Compound & Space group & Functional & Volume per atom [Å³/atom] & experiment \\
\hline
Ni9Si4B2 & I-42m & r2SCAN & 10.1 & - \\
K2Ta3Cl9 & C2/m & r2SCAN+rVV10 & 24.7 & volume = 25.31 Å³/atom (293 K, diffraction) \\